Calculated properties

When Li$_4$Ti$_5$Mn$_3$O$_{16}$ (Cm) is calculated with r2SCAN, the largest atomic spin magnetic moment is 4.400 μB.

We ran PBE on RuNiC (Fdd2) and found that its largest atomic spin magnetic moment is 0.000 μB.

When AgCrS$_2$ (C2/m) (+2.4% biaxial strain in the (001) plane) is calculated with AM05, the largest atomic spin magnetic moment is 2.538 μB. Measurements on AgCrS2 (R3m) find an ordered moment of 2.66 μB (for Cr, at 1.5 K, by neutron diffraction, on a powder).

When Mn$_2$GeMoO$_7$ (Cm) is calculated with PBE+U, the largest atomic spin magnetic moment is 4.588 μB.

We ran PBE on ZrMn$_6$Ge$_6$ (P6/mmm) and found that its largest atomic spin magnetic moment is 2.140 μB. As measured, it has an ordered moment of 2.15 μB (for Mn, 2 K, neutron powder diffraction).

When NaFeP$_2$O$_7$ (P2$_1$) is calculated with PBE+U, the largest atomic spin magnetic moment is 4.380 μB.

When TiMo2ReS8 (P-6m2) is calculated with LDA, the largest atomic spin magnetic moment is 0.004 μB.

We ran PBE+U on CuNi$_2$O$_4$ (Fd$\bar{3}$m) and found that its largest atomic spin magnetic moment is 1.470 μB.

When FeAlF$_5$ (Immm) is calculated with PBEsol+U, the largest atomic spin magnetic moment is 3.804 μB.

When thortveitite-type Mn$_2$P$_2$O$_7$ (C2/m) (-0.5% biaxial strain in the (100) plane) is calculated with r2SCAN, the largest atomic spin magnetic moment is 4.567 μB.

When a nanosheet of FeOCl is calculated with HSE06 (remark: not the ground state), the largest atomic spin magnetic moment is 4.183 μB.

When MnSnO3 (R-3) (on the lattice of MnGeO3) is calculated with mBJ, the largest atomic spin magnetic moment is 4.469 μB.

We ran r2SCAN on Ag$_5$FeF$_8$ (R$\bar{3}$m) and found that its largest atomic spin magnetic moment is 4.260 μB.

We ran HSE06 on MnFeTi$_2$O$_6$ (R3) (at 1.5 GPa) and found that its largest atomic spin magnetic moment is 3.941 μB.

We ran PBE+U on Na$_2$CoO$_2$F (P$\bar{3}$m1) and found that its largest atomic spin magnetic moment is 0.000 μB.

When NiWO$_4$ (Cmmm) (spins alternating (001) planes) is calculated with optB88-vdW, the largest atomic spin magnetic moment is 1.282 μB and the energy with respect to the ferromagnetically initialized state is 2.85 meV per Ni atom. As measured, NiWO4 (P2/c) has an ordered moment of 2.25 μB (for Ni, by neutron diffraction, on a single crystal).

When BaCo3Mn4O12 (Im-3) is calculated with PBE+U, the largest atomic spin magnetic moment is 3.810 μB.

When A-type Gd$_2$O$_3$ is calculated with WC, the largest atomic spin magnetic moment is 6.882 μB.

When TaVSi (Pnma) is calculated with PBE, the largest atomic spin magnetic moment is 0.000 μB.

When La$_2$NiSnO$_6$ (P2$_1$/c) (+1% biaxial strain in the (001) plane) is calculated with r2SCAN, the largest atomic spin magnetic moment is 1.658 μB.

When CoNi3O4 (P2/m) is calculated with PBEsol, the largest atomic spin magnetic moment is 2.293 μB.

When V$_4$AlTe$_8$ (F$\bar{4}$3m) is calculated with HSE06, the largest atomic spin magnetic moment is 2.112 μB.

We ran PBE+U on Rb$_3$CuMnO$_4$ (Cmcm) and found that its largest atomic spin magnetic moment is 3.790 μB.

When GdNi$_2$Ga$_3$ (Cmcm) is calculated with PBE+U, the largest atomic spin magnetic moment is 6.960 μB.

We ran PBE+U on Ca$_3$Fe$_2$O$_6$ (I4/mmm) and found that its largest atomic spin magnetic moment is 4.130 μB.

When Li$_4$Co$_3$WO$_8$ (R$\bar{3}$m) is calculated with PBE+U, the largest atomic spin magnetic moment is 2.690 μB.

When Mn4Si3Sb5 (P-4m2) is calculated with PBE, the largest atomic spin magnetic moment is 3.030 μB.

We ran PBE on MnCo3 (Pm-3m) (on the lattice of IrCo3) (remark: doubtful) and found that its largest atomic spin magnetic moment is 2.804 μB. Measurements on unstrained Co0.75Mn0.25 (alloy, Fm-3m) find an ordered moment of 0.6 μB (for Co, average moment).

We ran PBE on YNi4Zn8 (I4/mmm) and found that its largest atomic spin magnetic moment is 0.000 μB.

When LiCr$_3$O$_8$ (Pnnm) (+2% uniaxial strain along [001]) is calculated with PBEsol (remark: not the ground state), the largest atomic spin magnetic moment is 2.087 μB, the total energy per atom referenced to zero strain is 2.422 meV per atom and the axial stress under uniaxial loading (tensile positive) is 3.398 GPa.

When Mn$_5$O$_8$ (C2/m) is calculated with LDA, the largest atomic spin magnetic moment is 3.788 μB. Measurements on Mn5O8 (C2/m) find an ordered moment of 2.4 μB (for Mn, 9 K, neutron powder diffraction).

We ran PBEsol on NaCrSe$_2$ (R$\bar{3}$m) (-1.5% uniaxial strain along [1-100]) and found that its largest atomic spin magnetic moment is 2.785 μB, its total energy per atom referenced to zero strain is 1.394 meV per atom and its axial stress under uniaxial loading (tensile positive) is -1.364 GPa. When unstrained NaCrSe2 (R-3m) is measured, the ordered moment is 2.36 μB (for Cr, powder neutron diffraction).